First-principles data

| Formula | Symmetry | Case | Method | Remark | Result | measured |
|---|---|---|---|---|---|---|
| NiW3 | Fm-3m, #225 | - | TPSS | doubtful: it includes the strain energy of another functional's geometry | heat of formation 0.30 eV atom⁻¹ | - |
| AsF5 | I4/m, #87 | -0.5% equibiaxial strain in (001) | rev-vdW-DF2 | - | strain energy Es 0.152 meV/atom; mean biaxial stress (tension positive) -0.126 GPa | - |
| lonsdaleite-type Sn | - | - | GFN1-xTB (tight binding) | - | Hill shear modulus 21.09 GPa; VRH Young's modulus 56.40 GPa; C11 89.04 GPa; C12 47.33 GPa; C13 37.47 GPa; C33 97.37 GPa | Sn (I41/amd): shear modulus = 19 GPa (single crystal), Young's modulus = 44.3 GPa (298 K, commercially pure) |
| Al2Te3 | P-3m1, #164 | under uniaxial strain of +2.4% in the [11-20] direction | LDA (VWN) | - | electronic DOS in a window of about ±0.2 eV centered on the Fermi energy 0.337 states/eV per atom | - |
| In2SeS | - | sheet | DFT-PBE | without LO-TO splitting | maximum zone-center phonon frequency (no LO-TO splitting) 263 cm^-1 | - |
| SnO2 | C2221 | - | DFT-PBE | - | electron effective mass 0.48 m_e | SnO2 (P42/mnm): electron mass = 0.3 m_e (density-of-states) |
| ZrAgTeSe | R3m, #160 | - | PET-OMAD-S (machine-learned potential) | - | heat of formation -0.61 eV atom⁻¹ | - |
| berlinite-type GaPO4 | - | +0.75% equibiaxial strain in (0001) | DFT-PBE | doubtful: the differences between the cells may be largely numerical noise or rounding | electron effective mass 0.52 m_e | - |
| In3AlO6 | R3, #146 | +0.5% equibiaxial strain in (11-20) | DFT-PBEsol | - | electron effective mass 0.20 m_e | - |
| KLuS2 | R-3m | at 2 GPa | MACE-MPA-0 (machine-learned potential) | - | volume per atom 24.1 A^3/atom | KLuS2 (R-3m) at ambient pressure: volume = 24.61 Å³/atom (301 K, diffraction) |
| CoAg | R-3m, #166 | uniaxially strained by +2.25% along [0001], zero transverse strain | DFT-PBEsol | - | electronic DOS in a window of about ±0.2 eV centered on the Fermi energy 1.112 states/eV per atom; average vF 3.259 10⁵ m/s; spin polarisation in the vicinity of the Fermi level -73.50 %; maximum local spin moment 1.776 μ_B; strain energy Es 4.728 meV/atom; applied uniaxial stress (σ > 0 for tension) 4.979 GPa | - |
| TiOHCl | Pmm2, #25 | - | DFT-PBEsol | - | electronic DOS in a window of about ±0.2 eV centered on the Fermi energy 0.420 states/eV per atom; average vF 2.231 10⁵ m/s; spin polarisation in the vicinity of the Fermi level -4.19 %; maximum local spin moment 0.782 μ_B | - |
| HfZrO4 | P21 | - | HSE06@PBE | - | calculated direct gap Eg,dir 5.703 eV | - |
| ZrO2 | P42/nmc | +2% uniaxial strain along [110] | PBE0 | - | calculated direct gap Eg,dir 6.407 eV | ZrO2 (tetragonal, P42/nmc): smallest direct gap = 5.87 eV (film, nanostructure, 5 nm layers in Al2O3 nanolaminate, Al2O3 absorption subtracted, optical transmission and reflection) |
| LaS2 | P4/nmm, #129 | - | PET-OMat-S (machine-learned potential) | - | heat of formation -1.79 eV atom⁻¹ | LaS2 (phase not stated): formation enthalpy = -156.7 kcal/mol (298 K) |
| Cu2ZnSiS4 | I-4, #82 | in the Cu2ZnSiSe4 lattice | DFT-PBE | - | calculated direct gap Eg,dir 0.717 eV | unstrained Cu2ZnSiS4 (wurtz-stannite, Pmn21): smallest direct gap = 3.32 eV (300 K) |
| CdZnSn2O6 | R3, #146 | - | DFT-PBEsol | without LO-TO splitting | maximum zone-center phonon frequency (no LO-TO splitting) 601 cm^-1 | - |
| CaMgSn2 | P4/mmm, #123 | - | DFT-PBE | - | volume per atom 25.9 A^3/atom | - |
| AuLiGa | F-43m | - | MACE-MPA-0 (machine-learned potential) | - | bulk modulus B0 47 GPa | - |
| Sn3Ge5S4Se4 | - | isolated sheet | DFT (LDA) | - | orientationally averaged effective hole mass (harmonic average) 0.188 m_e | - |
| MgScAlO4 | R3m, #160 | +1% equibiaxial strain in (0001) | revTPSS | - | calculated bandgap energy 4.06 eV | - |
| AgCuO | Cmme, #67 | - | DFT-PBEsol | - | length of lattice vector a 5.931 Å; crystal density 7.086 g/cm3; average nearest-neighbor distance 1.907 Å; shortest O–neighbor distance in the first coordination shell 1.810 Å; maximum distance from O to its first-shell neighbors 1.810 Å | - |
| Si4GeSn3 | Cm, #8 | - | DFT-r2SCAN | - | volume per atom 25.5 A^3/atom | - |
| NbW3S4Se4 | Pm, #6 | uniaxially strained by +1.5% along [010], zero transverse strain | DFT-PBE | - | electronic DOS in a window of about ±0.4 eV centered on the Fermi energy 0.239 states/eV per atom | - |
| InGa3Se4 | P3m1, #156 | - | PBE+D3(BJ) | - | heat of formation -0.52 eV atom⁻¹ | - |
| CsRb2Mn3F9 | P63/mmc, #194 | - | PBE+U | - | heat of formation -3.01 eV atom⁻¹ | - |
| YH3 | Pm-3m, #221 | - | DFT-PBEsol | - | Hill shear modulus 13.66 GPa; VRH Young's modulus 36.44 GPa; C11 102.3 GPa; C12 3.50 GPa; C44 3.45 GPa | - |
| Si5C4Ge | R3m, #160 | pressure: 12 GPa | GFN1-xTB (tight binding) | doubtful: it relaxed to a cell whose proportions differ from the given one's by over 8% | volume per atom 12.3 A^3/atom | - |
| ZrHf3Si2Ge2 | Pmm2, #25 | - | DFT-r2SCAN | - | electronic DOS in a window of about ±0.2 eV centered on the Fermi energy 0.371 states/eV per atom | - |
| Sr2NiTeO6 | P4/mcc, #124 | - | DFT-PBE | not the ground state | volume per atom 12.9 A^3/atom | Sr2NiTeO6 (C2/m): volume = 12.34 Å³/atom (diffraction) |
| WMoSe2Te2 | P3m1, #156 | - | vdW-DF-cx | doubtful: it includes the strain energy of another functional's geometry | heat of formation -0.31 eV atom⁻¹ | - |
| PdNi | Fd-3m, #227 | - | SevenNet-l3i5 (machine-learned potential) | - | bulk modulus B0 160 GPa | - |